Computed values

Task: estimate the GGA-PBEsol result for orthorhombic CoCuFePd [Pmmm].
Answer: magnetic moment per atom 1.2 μB/atom

Task: estimate the LDA+U result for monoclinic cobalt chloride [C2/m] (remark: not the ground state).
Answer: maximum local spin moment 2.653 μ_B
In the lab, CoCl2 (rhombohedral, R-3m) shows an ordered moment of 3 μB (for Co, neutron diffraction).

Q: What does GGA-PBEsol give for monoclinic ordered Ge0.75Si0.25 [C2/m] ((100) biaxial strain, ε = +0.8%)?
A: The computed energy gap is 0.2 eV.

Task: estimate the GGA-PBEsol result for MnP-type PtGe [Pnma] (+0.8% biaxial strain in the (001) plane).
Answer: V/N 16 Å^3/atom
When unstrained PtGe (Pnma) is measured, the volume is 16.14 Å³/atom (diffraction).

Q: What does GGA-PBEsol give for hexagonal AuGa3 [P6_3/mmc]?
A: The ΔHf is 0.0 eV/atom.

Task: estimate the GGA-PBEsol result for a nanosheet of antimony trisulfide (biaxial strain ε∥ = +0.75%).
Answer: electron effective mass m* 0.21 m_0

Task: estimate the GGA-PBE result for cubic F6IrTl3 [Fm-3m].
Answer: V/N 20 Å^3/atom

Task: estimate the GGA-PBEsol result for tetragonal ordered Hf0.5Ti0.5O2 [P-4m2].
Answer: softest optical mode frequency at q = 0 (negative if unstable) -140.6 cm⁻¹